tetragonal RhPd₂In₄ [I4/mmm], neutral Rh antisite on the Pd site, 28-site supercell by HSE06 → density of states within about 0.4 eV of the Fermi level 0.378 states/eV per atom
monoclinic Bi₂In₂Sb₂Te₉ [C2/m], freestanding sheet, 2 layers thick by LDA → calculated smallest direct gap 0.397 eV
tetragonal V₂RhPd₂ [I4/mmm], (1 1 0) surface plane, 5.7 Å slab by r²SCAN → mean distance to the nearest neighbour 2.552 Å, distance between the film's outermost nuclei 3.989 Å, shortest distance between two atoms 2.467 Å
TaS₂, N at the S position in a sheet, dopant: N, 4.17% by r2SCAN+SOC → density of states within about 0.4 eV of the Fermi level 0.302 states/eV per atom
orthorhombic Ti₅Pt₅Ge₂Si₃ [Imm2] by optB88-vdW (remark: doubtful: it includes the strain energy of another functional's geometry) → formation energy -0.89 eV/atom
CrSbS3 [Pnma] by HSE06 → calculated band gap 1.76 eV; vs experiment: band gap = 0.9 eV (resistivity against temperature)
K2ZnGe2O6 [C2221], Al substituting for Zn, 1 in 4 by r²SCAN → lattice constant a 6.463 Å, lattice constant b 9.702 Å, lattice constant c 10.87 Å, mean distance from the doped site to its 4 nearest neighbours 1.773 Å, change in volume per atom 0.723 %
Mg2MnPd3 [P-3m1], (10-10) surface, 7.6 Å film by SevenNet-l3i5 (machine-learned potential) (remark: not the ground state) → surface energy 1.27 J/m2